formula & space group & functional & remark & energy of formation [eV per atom] & experimental value \\
\hline
Mg2Cd5S7 & R3m & PBEsol+D3(BJ) & - & -0.93 & - \\
K$_{3}$RbGe$_{2}$As$_{4}$ & Cm & AM05 & doubtful: it includes the strain energy of another functional's geometry & -0.44 & - \\
NaAsTe$_{2}$ & R$\bar{3}$m & DFT-PBEsol & - & -0.35 & - \\
BTeF & Amm2 & mBEEF & doubtful: it includes the strain energy of another functional's geometry & -1.08 & - \\
TaTiSi & I4/mmm & WC & doubtful: it includes the strain energy of another functional's geometry & -0.60 & - \\
MgCdO$_{2}$ & R3m & SOGGA & - & -1.74 & - \\
Zr$_{2}$Ti$_{2}$PbGa & I4mm & MACE-MPA-0 (machine-learned potential) & - & -0.31 & - \\
Au$_{2}$Bi$_{2}$O$_{2}$SSe & P4mm & DFT-r2SCAN & doubtful: it includes the strain energy of another functional's geometry & -0.59 & - \\
KAgZrF$_{6}$ & P312 & SevenNet-0+D3(BJ) (machine-learned potential) & - & -2.89 & - \\
SrCaRh$_{4}$Sn$_{4}$ & Cmmm & PET-MAD-S 1.6 (machine-learned potential) & - & -0.64 & - \\
Hf$_{2}$ZrS$_{4}$Se$_{2}$ & P3m1 & optPBE-vdW & - & -1.63 & - \\
PbCaS$_{2}$ & R$\bar{3}$m & DFT (LDA) & - & -1.46 & - \\
MgLuNi$_{2}$P$_{2}$ & P$\bar{3}$m1 & DFT-r2SCAN & - & -0.96 & - \\
InAl$_{4}$SbAs$_{4}$ & Imm2 & DFT-HSE06 & - & -0.48 & - \\
Cs$_{6}$Ag$_{3}$AuI$_{2}$ & I4mm & DFT-PBEsol & - & -0.49 & - \\
LiLuC$_{2}$O$_{6}$ & R$\bar{3}$ & WC & doubtful: it includes the strain energy of another functional's geometry & -2.20 & - \\
YPd$_{2}$Al & P6$_{3}$/mmc & WC & doubtful: it includes the strain energy of another functional's geometry & -0.95 & - \\
RhIr$_{2}$Al$_{3}$ & P4/mmm & r²SCAN-L & - & -1.01 & - \\
WZ InP & - & RPA@r²SCAN & - & -0.31 & InP (F-43m): formation enthalpy = -70.2 kJ/mol (give or take 0.023, from red phosphorus, at 298 K, by solution calorimetry in liquid tin) \\
TiNb$_{2}$MoN$_{4}$ & P3m1 & PET-OMat-S (machine-learned potential) & - & -1.02 & - \\
Sc$_{2}$Sn & I4/mmm & DFT-HSE06 & - & -0.43 & - \\
TaNbVN3 & P-6 & r²SCAN+SOC & - & -1.24 & - \\
Al2SeSI2 & P-1 & BEEF-vdW & - & -0.96 & - \\
BeHg$_{5}$Se$_{4}$Te$_{2}$ & P3m1 & DFT-r2SCAN & - & -0.22 & - \\
Cu$_{2}$TlAlSe$_{4}$ & I$\bar{4}$2m & DFT (LDA) & - & -0.40 & - \\
Li$_{2}$CoSnS$_{4}$ & I$\bar{4}$2m & DFT (LDA) & doubtful: it includes the strain energy of another functional's geometry & -0.74 & - \\
RhPdZnAl & P4mm & DFT-HSE06 & - & -0.99 & - \\
LaAg$_{2}$Sn$_{2}$ & I4/mmm & DFT-PBEsol & - & -0.48 & - \\
Zr6C & P-31m & DFT-HSE06 & - & -0.28 & - \\
TiMo$_{2}$Pt & F$\bar{4}$3m & DFT (LDA) & - & -0.25 & - \\
Ti$_{4}$IrCu$_{3}$ & P4mm & DFT-HSE06 & - & -0.28 & - \\
V$_{3}$Si & Pm$\bar{3}$m & AM05 & - & -0.36 & V3Si (cubic, Pm-3n): formation enthalpy = -150.7 kJ/mol \\